| formula | space group | system | functional | remark | result | measured |
|---|---|---|---|---|---|---|
| MgHgZn₃S₅ | R3m | - | HSEsol | - | calculated lowest direct bandgap 1.877 eV | - |
| PbBrI | P2₁/m | -2% biaxial strain in the (100) plane | rVV10 | - | total energy per atom referenced to zero strain 2.676 meV atom⁻¹; mean in-plane stress (negative in compression) -0.550 GPa | - |
| LiSc₂NbO₆ | R3 | - | r²SCAN+D3(BJ)-ATM | doubtful: it includes the strain energy of another functional's geometry | formation energy from the elements -3.32 eV per atom | - |
| NaRhSe₂ | R3̄m | - | HSE06 hybrid DFT | - | calculated bandgap energy 1.61 eV | - |
| Cu₂CdVS₂Se₂ | Fmm2 | - | r2SCAN meta-GGA | - | crystal density 5.025 g cm⁻³; average nearest-neighbor distance ⟨dNN⟩ 2.327 Å; a-axis lattice constant 7.934 Å; b lattice parameter 7.962 Å; c lattice constant 10.72 Å; mean distance d_avg of the 4 nearest atoms from the V site 2.312 Å | - |
| Ca2Pd3Si | R-3m | -1% biaxial strain in the (11-20) plane | r2SCAN meta-GGA | - | a-axis lattice constant 5.570 Å; c lattice constant 11.92 Å; crystal density 6.593 g cm⁻³; average nearest-neighbor distance ⟨dNN⟩ 2.677 Å; shortest Ca–neighbor distance in the first coordination shell 2.916 Å; first-shell Ca bond distance (max.) 3.364 Å | - |
| RbNaMg₂P₂ | P4mm | - | r²SCAN+D4 | - | electron effective mass 0.24 m_0 | - |
| CsMgAs | P4/nmm | - | DFT (PBEsol) | doubtful | ⟨ε∞⟩ 7.420; mean long-wavelength refractive index 2.724 | - |
| CuAlSe₂ | Pm | at 0.5 GPa | r²SCAN+D3(BJ) | - | volume 20.7 Å³/atom | CuAlSe2 (I-42d) at ambient pressure: volume 21.54 Å³/atom (diffraction) |
| orthorhombic InVO₄ | - | -0.8% uniaxial strain along [100] | DD-r²SCANH | - | calculated bandgap energy 5.90 eV | - |
| In₂Al₂As₃Sb | R3m | +3% uniaxial strain along [1-100] | SG4 | - | volume 27.1 Å³/atom | - |
| VSi₂ | Fddd | -1.5% biaxial strain in the (100) plane, other dimensions held | HSE06 hybrid DFT | - | min. optical phonon freq. at Γ (imag. as negative) 217.4 cm⁻¹ | - |
| Hf₅Cr | P4/mmm | - | OFR2 | - | total magnetic moment per atom 0.39 Bohr magnetons per atom | - |
| Ga₂GeSe | I4̄2d | - | r2SCAN meta-GGA | - | volume 23.8 Å³/atom | - |
| TaRuSi | Cmcm | - | DFT (PBEsol) | - | volume 14.6 Å³/atom | - |
| Mo₄InC₂As | P6̄m2 | - | r²SCAN-L | - | DOS near EF (about ±0.2 eV) 0.625 states/eV per atom | - |
| TiAg | Pmma | - | HSE06 hybrid DFT | - | min. optical phonon freq. at Γ (imag. as negative) 83.66 cm⁻¹ | - |
| LuAu4In | Cmmm | - | r2SCAN meta-GGA | - | volume 19.2 Å³/atom | - |
| Mo₇Au | P4/mmm | - | HSE12s | - | DOS near EF (about ±0.2 eV) 0.751 states/eV per atom | - |
| Ag₂Al₂STeSe₂ | C2 | - | HSE06 hybrid DFT | - | calculated bandgap energy 2.32 eV | - |
| Ru₂Ni | P6̄2m | - | r2SCAN meta-GGA | - | (ρλ)_c 5.467 10⁻¹⁶ Ω m² | - |
| InB₃Sb₂As₂ | R3m | - | HSE06 hybrid DFT | - | volume 19.1 Å³/atom | - |
| KNa4Br5 | R-3m | - | DD-r²SCANH+SOC | - | calculated lowest direct bandgap 7.066 eV | - |
| LiZrSe₂ | P3̄m1 | - | r2SCAN meta-GGA | - | volume 20.2 Å³/atom | - |